First-principles data

rigid-ion Morse (force field) gives ordered Ge0.5Si0.5O2 (Cmmm) a mean atomic volume of 8.9 A^3/atom.
Tersoff (force field) gives 4H-silicon carbide a mean atomic volume of 10.4 A^3/atom. Experimentally, SiC (R3m) has a volume of 10.35 Å³/atom (diffraction).
DFT (PBEsol) predicts that TiAu4 (I4/m) has a mean atomic volume of 16.5 A^3/atom.
hybrid DFT (HSE06) predicts that Sc6Bi2SbS3 (C2/m) (under uniaxial strain of -1.6% in the [010] direction) has a mean atomic volume of 21.3 A^3/atom.
DFT-LDA predicts that CdSnBiSb (I2_12_12_1) has a mean atomic volume of 34.3 A^3/atom.
hybrid DFT (HSE06) predicts that HfNb2C2 (Immm) has a mean atomic volume of 13.8 A^3/atom.
MACE-MPA-0+D3(BJ) (machine-learned potential) gives ordered MgSe0.5Te0.5 (P3m1) a mean atomic volume of 29.5 A^3/atom.
DFT (PBEsol) gives lithium thiophosphate (P-43m) a mean atomic volume of 19.2 A^3/atom.
DFT (r2SCAN) gives CrB-type niobium monoboride (Cmcm) a mean atomic volume of 11.4 A^3/atom. When it is measured, the volume is 11.39 Å³/atom (diffraction).
PET-OMAD-S (machine-learned potential) gives Rh2PdZn3 (P4/mmm) (at 4 GPa) a mean atomic volume of 13.0 A^3/atom.
PBEsol+D3 gives fcc aluminum (under uniaxial strain of -1.2% in the [111] direction) a mean atomic volume of 15.8 A^3/atom. In the lab, unstrained Al (Fm-3m) shows a volume of 16.41 Å³/atom (diffraction).
DFT (r2SCAN) predicts that Ba3SrNb2O9 (P-3m1) (biaxial ε_∥ = -3%, (10-10) plane) has a mean atomic volume of 15.1 A^3/atom. Measurements on unstrained Ba3SrNb2O9 (P63/mmc) find a volume of 16.33 Å³/atom (diffraction).
CHGNet 0.3.0 (machine-learned potential) predicts that ZnHfO3 (R3c) has a mean atomic volume of 11.8 A^3/atom.
hybrid DFT (HSE06) gives LuO3 (Cmcm) (+2% biaxial strain in the (001) plane) a mean atomic volume of 12.0 A^3/atom.
PET-MAD-S 1.6 (machine-learned potential) gives NaFeS3 (R-3) (biaxial ε_∥ = +1%, (0001) plane) (remark: doubtful: it relaxed to a cell whose proportions differ from the given one's by over 8%) a mean atomic volume of 18.8 A^3/atom.
DFT-LDA predicts that Hf3C2P (P-3m1) has a mean atomic volume of 13.6 A^3/atom.
rVV10 predicts that ZrVI6 (P-31m) (remark: not the ground state) has a mean atomic volume of 37.2 A^3/atom.
DFT (r2SCAN) gives LaAgO3 (Ama2) a mean atomic volume of 15.0 A^3/atom.
BEEF-vdW gives AgAlSnS4 (I-4) a mean atomic volume of 25.3 A^3/atom.
DFT (r2SCAN) predicts that CaMgIn4O8 (Pm) has a mean atomic volume of 13.9 A^3/atom.
TM gives Ta2CoAl3 (R-3m) (under uniaxial strain of -0.5% in the [11-20] direction) a mean atomic volume of 14.4 A^3/atom.
HSEsol gives Rb4MgP2 (R-3m) a mean atomic volume of 39.7 A^3/atom.
DFT (r2SCAN) predicts that CuMnAs (P4/nmm) (biaxial ε_∥ = -2%, (001) plane) (remark: not the ground state; doubtful: it relaxed to a cell whose proportions differ from the given one's by over 8%) has a mean atomic volume of 15.0 A^3/atom.
DFT (PBEsol) predicts that B7N5P2 (I-4m2) (at 10 GPa) has a mean atomic volume of 7.1 A^3/atom.
hybrid DFT (HSE06) gives NbZrCu2 (P4mm) a mean atomic volume of 16.3 A^3/atom.
DFT (PBEsol) predicts that HfFeIrIn (F-43m) has a mean atomic volume of 15.7 A^3/atom.
DFT (PBEsol) gives Ba2TaSnO6 (P4/mmm) (at 12 GPa) a mean atomic volume of 13.1 A^3/atom.
DFT (PBEsol) gives Cs3Au2I (Immm) (under uniaxial strain of -2% in the [001] direction) a mean atomic volume of 48.6 A^3/atom.
hybrid DFT (HSE06) predicts that Rh2PdSi2 (P4/mbm) has a mean atomic volume of 13.2 A^3/atom.
AM05 predicts that In3BN3P (P3m1) (biaxial ε_∥ = -2%, (11-20) plane) has a mean atomic volume of 14.3 A^3/atom.
PET-OMAD-S (machine-learned potential) gives CuBS2 (I-42d) (+1.5% biaxial strain in the (100) plane) a mean atomic volume of 14.0 A^3/atom.
DFT (r2SCAN) predicts that Cd2HgTe3 (P-4m2) has a mean atomic volume of 35.3 A^3/atom.